First-principles data

compound & space group & case & functional & volume per atom [Å^3/atom] & expt. \\
\hline
M'-LuTaO4 & P2/c & +1.5% biaxial strain in the (010) plane & r2SCAN & 12.1 & unstrained LuTaO4 (P2/c): volume 11.92 Å³/atom (diffraction) \\
AgRu & Pm-3m & - & MS2 & 15.0 & - \\
TlOCl & No. 59 & - & HSE06+D3(BJ) & 20.2 & - \\
CoPt$_5$Zn$_4$ & No. 123 & biaxially strained by +1% in the (001) plane & SevenNet-0 (machine-learned potential) & 14.6 & - \\